{"compound": "zinc-blende cadmium selenide", "system": "under uniaxial strain of +1.5% in the [110] direction", "method": "N12", "mean atomic volume [A^3/atom]": 28.6, "experimental value": "unstrained CdSe (P63mc): volume = 28.05 Å³/atom (diffraction)"}
{"compound": "AlPtNiTi", "space_group": "F-43m", "method": "r2SCAN-L", "N(E) within ~0.2 eV of E_F [states/eV per atom]": 0.837, "average Fermi velocity [10⁵ m/s]": 2.994}
{"compound": "Ga2InBSb3P", "space_group": "Cm", "system": "in the unit cell of InGa2BAs3P", "method": "DFT (LDA)", "N(E) within ~0.2 eV of E_F [states/eV per atom]": 0.124}
{"compound": "NiRhTi2", "space_group": "P4/mmm", "method": "DFT-HSE06", "min. optical phonon freq. at Γ (imag. as negative) [cm-1]": -66.38}
{"compound": "NbCaO3", "space_group": "Imma", "method": "DFT-r2SCAN", "enthalpy of formation [eV/atom]": -3.04}
{"compound": "Co2YSi2", "space_group": "I4/mmm", "method": "PET-OMat-S (machine-learned potential)", "remark": "without LO-TO splitting", "highest Γ-point phonon frequency [cm-1]": 414}
{"compound": "Co2Cu2Ti", "space_group": "I4/mmm", "method": "DFT-r2SCAN", "enthalpy of formation [eV/atom]": 0.03}
{"compound": "Zn2CdSeTe2", "space_group": "I-4m2", "method": "DFT-PBEsol", "enthalpy of formation [eV/atom]": -0.44}
{"compound": "Si5Se7", "space_group": "C2/m", "method": "DFT-r2SCAN", "remark": "doubtful: it relaxed to a cell whose proportions differ from the given one's by over 8%", "enthalpy of formation [eV/atom]": -0.12}
{"compound": "CuAu2Mo", "space_group": "P4mm", "method": "DFT-HSE06", "N(E) within ~0.2 eV of E_F [states/eV per atom]": 0.427}
{"compound": "Mo2SrBaO8", "space_group": "I-4m2", "method": "r2SCAN-L", "mean atomic volume [A^3/atom]": 17.9}
{"compound": "NiCo2W", "space_group": "P4/mmm", "method": "MACE-MPA-0 (machine-learned potential)", "min. optical phonon freq. at Γ (imag. as negative) [cm-1]": 131.5}